DFT results

hexagonal Ag2O (space group P-3m1), (11-20) surface, 7.7 Å film / LDA (VWN) / theoretical band gap 0.00 eV [expt.: bulk Ag2O (Pn-3m): band gap = 1.46 eV]
(11-20)-oriented LiCrSSe surface (space group R3m), 3.6 Å thin film / AM05 / magnetic moment 0.75 μB/atom
HfZrO4 (hafnium zirconate) (space group Pmmn), (100) slab, 3.6 Å thin film / HSE06@PBE / theoretical smallest direct gap 5.567 eV
Mo (molybdenum), Co_Mo, 1 out of 32 / PBEsol / lattice constant a 3.119 Å / mean distance from the doped site to its 8 nearest neighbours 2.703 Å / change in volume per atom -0.842 %
MgZnSn2O6 (space group R3), neutral Zn vacancy, 40-atom cell / PBE / net spin moment of the cell 2 μB / largest spin moment on one atom 0.251 μB
(100)-oriented CsRbO2 surface (space group Imm2), 4.2 Å thin film / PBE+D4 (remark: doubtful: it includes the strain energy of another functional's geometry) / surface energy 0.34 J/m2
η2-AlCu (space group C2/m), neutral v_Cu (site 2 of 3), 30 atoms per supercell / PBE / mean outward shift of the defect site's first shell of neighbours -0.046 Å / largest shift of a host atom 0.268 Å
(11-20)-oriented MgZn2Te3 surface (space group P3m1), 8.9 Å thin film / HSE06 / electron affinity 3.22 eV
Cu (copper) / MS2 / density of states within about 0.4 eV of the Fermi level 0.316 states/eV per atom
(110)-oriented Rh3Te4 surface (space group C2/m), 7.6 Å thin film / PBE / work function 4.66 eV
(110)-oriented Ni2GeSi surface (space group Pmm2), 6.8 Å thin film / LDA (remark: doubtful: it includes the strain energy of another functional's geometry) / surface energy 1.19 J/m2
fluorite-type cobalt disilicide / PET-OMat-S (machine-learned potential) / shear modulus (Hill average) 80.11 GPa / Young's modulus (Hill average) 209.0 GPa / elastic constant C11 254.1 GPa / elastic constant C12 139.7 GPa / elastic constant C44 100.4 GPa [expt.: Young's modulus = 160 GPa, C11 = 225 GPa (single crystal, 298 K, ultrasonic), C12 = 138 GPa (single crystal, 298 K, ultrasonic), C44 = 84 GPa (single crystal, 298 K, ultrasonic)]
Bi2O2Se (space group I4/mmm), (101) surface, 11.2 Å film / SevenNet-0+D3(BJ) (machine-learned potential) / surface energy 0.71 J/m2
(11-20)-oriented Li2CdSiGe2 surface (space group R3m), 8.7 Å thin film / PET-OMat-S (machine-learned potential) / surface energy 0.42 J/m2
NbPt2Al3 (space group Pmc2_1), Cu_Pt (11-fold site), 1 out of 8 / PET-OMAD-S (machine-learned potential) / substitution energy 1.22 eV
hexagonal titanium diboride / PBEsol / resistivity times mean free path, ρλ (along c) 27.58 10⁻¹⁶ Ω m²
(10-10)-oriented hcp cobalt metal surface, 8.5 Å thin film / PBEsol / density of states within about 0.2 eV of the Fermi level 0.929 states/eV per atom / spin polarisation near the Fermi level -65.80 % / largest spin moment on one atom 1.823 μB
SnGe5Si2 (space group R3m), neutral Si_Ge (site 4 of 5), relative to the pure elements, supercell of 32 atoms / LDA (remark: doubtful: it includes the strain energy of another functional's geometry) / formation energy 0.14 eV
(11-20)-oriented wurtzite boron nitride surface, 6.4 Å thin film / MACE-MPA-0 (machine-learned potential) / surface energy 2.80 J/m2
(100)-oriented orthorhombic ruthenium diboride surface, 4.3 Å thin film / r²SCAN / surface energy 2.88 J/m2
Si4C2SnGe (space group I-4) / PBE (remark: doubtful: it includes the strain energy of another functional's geometry) / formation energy 0.26 eV/atom
(10-10)-oriented HfW5N6 surface (space group P-31m), 13.0 Å thin film / PBE / density of states within about 0.2 eV of the Fermi level 0.538 states/eV per atom
ThIr (space group Cmcm), Cd_Ir, 1 out of 12 / PBEsol (remark: doubtful: the average over energy may be far from the value at the Fermi level itself, and can even change the other way) / density of states within about 0.4 eV of the Fermi level 0.614 states/eV per atom
BaSrSnPbO6 (space group F-43m) / PBEsol / formation energy -2.00 eV/atom
(100)-oriented Hg2MgSeTe2 surface (space group I-4m2), 4.6 Å thin film / PBEsol+D3(BJ) (remark: doubtful: it includes the strain energy of another functional's geometry) / surface energy 0.37 J/m2
geversite (platinum diantimonide), neutral Sb_Pt, 48 atoms per supercell / PBE / density of states within about 0.4 eV of the Fermi level 0.248 states/eV per atom
HfZr3 (space group P-6m2) / PBE (remark: doubtful: it includes the strain energy of another functional's geometry) / formation energy 0.00 eV/atom
(010)-oriented Pd4Au3Ag2In3 surface (space group Imm2), 6.3 Å thin film / MACE-MPA-0 (machine-learned potential) / surface energy 0.95 J/m2
PtPdTe4 (space group P2/m) / PBEsol / lattice constant a 5.109 Å / lattice constant b 4.041 Å / lattice constant c 7.000 Å
(010)-oriented C54 titanium disilicide surface, 10.2 Å thin film / revPBE / density of states within about 0.2 eV of the Fermi level 0.563 states/eV per atom
NiAl4 (space group R-3m), neutral v_Ni, 35-atom cell, Al-rich growth conditions / PBE / formation energy 0.39 eV
TiO2 (titania) (space group P3_121) / MACE-MPA-0 (machine-learned potential) / volume 19.7 Å³/atom [expt.: TiO2 (P42/mnm): volume = 10.41 Å³/atom (diffraction)]